Computed values

| crystal | space group | system | observed | functional | remark | result |
|---|---|---|---|---|---|---|
| AlB2-type hafnium diboride | No. 191 | - | a = 3.142, c = 3.476 Å (hexagonal), density 11.2 g/cm³ (AlB2 type, X-ray density) | r2SCAN | - | lattice parameter a 3.134 Å; c-axis lattice parameter 3.476 Å; D_calc 11.24 g/cm3; average nearest-neighbor distance 2.043 Å; minimum first-shell distance around Hf 2.509 Å; maximum distance from Hf to its first-shell neighbors 2.509 Å |
| WMoS2Se2 | P3m1 | - | - | optB88-vdW | - | ΔHf -0.81 eV per atom |
| Mo2Co | Fm-3m | - | - | LDA | - | lattice parameter a 5.633 Å; D_calc 9.320 g/cm3; average nearest-neighbor distance 2.439 Å; minimum first-shell distance around Mo 2.439 Å; maximum distance from Mo to its first-shell neighbors 2.439 Å |
| Zr2Si3C3Sn2 | No. 160 | using the Ti2Si3C3Sn2 cell parameters | - | LDA | - | average nearest-neighbor distance 2.117 Å; average distance from the Zr site to its first coordination shell 2.941 Å |
| Pb6OTe5 | No. 12 | - | - | GFN1-xTB (tight binding) | - | volume 26.8 A^3/atom |
| Ta3Nb2C5 | C2/m | -1.2% biaxial strain in the (001) plane | - | PBE | - | maximum distance from C to its first-shell neighbors 2.262 Å; strain component in the direction normal to (001) 0.675 % |
| LaYSc2O6 | No. 6 | - | - | PBEsol | doubtful: it includes the strain energy of another functional's geometry | ΔHf -3.67 eV per atom |
| ZrSiC2 | No. 156 | - | - | PBEsol | - | computed bandgap energy 0.77 eV |
| NiAs-type iron monoselenide | - | - | volume 17.06 Å³/atom (diffraction) | PBE | - | volume 16.0 A^3/atom |
| ordered InGa0.5Al0.5O3 | No. 187 | shear strain of +1.5% between the [0001] and [11-20] directions | - | PBE | - | strain energy per atom 0.786 meV per atom; τ 1.457 GPa |
| ordered AlP0.5As0.5 | No. 8 | +0.5% strain applied along the [100] axis | - | GFN1-xTB (tight binding) | - | volume 21.5 A^3/atom |
| KNbSe3 | No. 160 | - | - | MACE-MPA-0+D3(BJ) (machine-learned potential) | doubtful: the cell is unstable against strain in DFT | second-order elastic constant C11 52.36 GPa; second-order elastic constant C12 38.27 GPa; second-order elastic constant C13 28.74 GPa; second-order elastic constant C33 53.09 GPa; second-order elastic constant C44 -0.01 GPa |
| wurtzite GaP | P63mc | - | GaP (F-43m): volume 20.24 Å³/atom (diffraction) | SevenNet-l3i5 (machine-learned potential) | - | volume 20.9 A^3/atom |
| Hf2ZrGeO8 | No. 25 | - | - | PBEsol | - | D_calc 8.317 g/cm3; average nearest-neighbor distance 2.004 Å; lattice parameter a 3.503 Å; lattice parameter b 3.516 Å; c-axis lattice parameter 10.52 Å; mean Ge-site bond distance (CN = 4) 1.963 Å |
| WSSe | No. 187 | - | - | LDA+SOC | doubtful | harmonic mean of the directional hole effective masses 0.552 mₑ |
| Al2PSb | R3m | at 2 GPa | - | PBE+D3(BJ) | - | lowest optical phonon frequency at Γ (imaginary shown as negative) 64.97 cm⁻¹ |
| titanium | No. 225 | - | Ti (P63/mmc): volume 17.64 Å³/atom (diffraction) | rev-vdW-DF2 | - | volume 16.9 A^3/atom |
| Ba2FeTaO6 | P4/mmm | - | - | revPBE | not the ground state | net magnetization 0.42 Bohr magnetons per atom |
| Mn3FeSi4 | No. 146 | shear strain of +4.5% between the [0001] and [11-20] directions | - | r2SCAN | - | density of states N(E) averaged over approximately EF ± 0.2 eV 0.936 states/eV per atom |
| LaIrSi3 | I4mm | - | - | LDA | - | density of states N(E) averaged over approximately EF ± 0.2 eV 0.325 states/eV per atom |
| HfSnO4 | P2/c | -2.4% biaxial strain in the (010) plane | - | PBE | - | lattice parameter a 5.546 Å; lattice parameter b 5.843 Å; c-axis lattice parameter 5.880 Å; D_calc 7.169 g/cm3; average nearest-neighbor distance 2.060 Å; minimum first-shell distance around Hf 2.049 Å |
| Mo3SiC4 | No. 215 | - | - | TPSS | - | ΔHf 0.46 eV per atom |
| Sc4Mn7Al | P-3m1 | -3% uniaxial strain along [11-20] | - | r2SCAN | - | volume 14.0 A^3/atom |
| Zn2SnHfO6 | No. 146 | - | - | PBEsol | - | CBM effective mass 0.27 mₑ |
| Zr2Rh | No. 140 | ε_biax = -0.75% in the (001) plane | - | PET-OMat-S (machine-learned potential) | - | volume 20.0 A^3/atom |
| WHfSTe3 | No. 156 | - | - | rVV10 | - | density of states N(E) averaged over approximately EF ± 0.2 eV 0.368 states/eV per atom |
| Hf5CN4 | No. 166 | - | - | WC | - | density of states N(E) averaged over approximately EF ± 0.2 eV 0.292 states/eV per atom |
| ordered InTe0.125S0.125Se0.75 | No. 8 | ε_biax = +1.6% in the (100) plane | - | PBE+D3(BJ) | doubtful: the gap is so narrow that the bands may be crossed or inverted | computed bandgap energy 0.07 eV |
| KMo2O4 | Fd-3m | - | - | LDA | not the ground state | net magnetization 0.23 Bohr magnetons per atom |
| Ga2TeSe | - | sheet | - | PBE | - | lattice parameter a 3.982 Å; average nearest-neighbor distance 2.541 Å; geometric thickness (center to center of the outermost atoms) 4.920 Å |
| Ca3CS | No. 221 | - | - | PET-OMat-S (machine-learned potential) | - | volume 23.7 A^3/atom |
| ordered In0.5Ga0.5As | No. 156 | ε_biax = -3% in the (10-10) plane | - | PBE | without LO-TO splitting | highest optical phonon frequency at Γ 250 cm⁻¹ |